Simulation summary

According to DFT-HSE06, S substituting for Te (site 3 of 3) in Pb5CdSe3Te3 [P3m1] (1 in 12) has a theoretical largest gap near EF of 0.903 eV and a theoretical HOMO-LUMO energy gap ΔEHL of 0.903 eV.
According to HSEsol, a neutral P-on-Sb antisite defect (site 1 of 4) in In₂Al₃PSb₄ [Imm2] (50-atom host supercell) has a theoretical largest gap near EF of 0.912 eV and a theoretical HOMO-LUMO energy gap ΔEHL of 0.912 eV.
At the PBEsol+D3 level, AgHgSBr [Pmma] shows a theoretical largest gap near EF of 1.257 eV and a theoretical HOMO-LUMO energy gap ΔEHL of 1.257 eV.
At the DFT (LDA) level, a neutral Ba vacancy in BaMg₂S₃ [Immm] (30-atom host supercell) shows a theoretical largest gap near EF of 2.458 eV and a theoretical HOMO-LUMO energy gap ΔEHL of 0.000 eV.
At the TASK level, Cs₃ReO₄ [Imm2] (remark: doubtful) shows a theoretical largest gap near EF of 2.455 eV.
At the DFT-HSE06 level, FeRh₂Se₄ [P-1] shows a theoretical largest gap near EF of 0.780 eV, a theoretical HOMO-LUMO energy gap ΔEHL of 0.780 eV and a max. atomic spin moment ms of 3.542 μ_B.
At the HISS level, montroydite (HgO) [Pnma] shows a theoretical largest gap near EF of 3.069 eV and a theoretical HOMO-LUMO energy gap ΔEHL of 3.069 eV. As measured, it has a band gap of 1.9 eV (montroydite).
According to DFT-HSE06, WMo₃S₂Te₆ [Imm2] has a theoretical largest gap near EF of 0.834 eV and a theoretical HOMO-LUMO energy gap ΔEHL of 0.834 eV.
At the DFT-HSE06 level, Si-site vanadium in SiWO₅ [C2/c] (on 1 of 4 sublattice sites) shows a theoretical largest gap near EF of 2.917 eV, a theoretical HOMO-LUMO energy gap ΔEHL of 0.176 eV, a total spin magnetic moment of the cell of 1 μ_B and a max. atomic spin moment ms of 0.219 μ_B.
At the PBEsol+D3(BJ) level, Rb₂PbZnF₆ [Fm-3m] shows a theoretical largest gap near EF of 3.948 eV and a theoretical HOMO-LUMO energy gap ΔEHL of 3.948 eV.
According to DFT-HSE06, Ti-site Te in Sn₂TiO₄ [P4₂/mbc] (on 1 of 4 sublattice sites) has a theoretical largest gap near EF of 2.167 eV and a theoretical HOMO-LUMO energy gap ΔEHL of 2.167 eV. In the lab, Sn2TiO4 (P42/mbc) shows an optical gap of 1.5 eV (roughly, the onset of the photovoltage, at an unstated temperature, by surface photovoltage spectroscopy, on a powder).
According to DFT-HSE06, Cd₂SnSiO₆ [R3] has a theoretical largest gap near EF of 3.347 eV and a theoretical HOMO-LUMO energy gap ΔEHL of 3.347 eV.
According to DFT-HSE06, In-site Sn in cadmium indium selenide [I4₁/amd] (on 1 of 8 sublattice sites) has a theoretical largest gap near EF of 0.530 eV and a theoretical HOMO-LUMO energy gap ΔEHL of 0.000 eV. Experiment gives undoped CdIn2Se4 (P-42m) a band gap of 1.55 eV (photocurrent spectral response in a photoelectrochemical cell).
At the DFT-HSE06 level, O-site H in cubic perovskite strontium metasilicate (on 1 of 24 sublattice sites) shows a theoretical largest gap near EF of 2.972 eV, a theoretical HOMO-LUMO energy gap ΔEHL of 1.471 eV, a total spin magnetic moment of the cell of 1 μ_B and a max. atomic spin moment ms of 0.159 μ_B.
At the r2SCAN0 level, In2Al2AsSb3 [Pm] shows a theoretical largest gap near EF of 1.279 eV and a theoretical HOMO-LUMO energy gap ΔEHL of 1.279 eV.
At the TPSS level, P-site Si (site 4 of 8) in thallium pentaphosphide [Pmc2₁] (on 1 of 20 sublattice sites) shows a theoretical largest gap near EF of 0.287 eV and a theoretical HOMO-LUMO energy gap ΔEHL of 0.000 eV.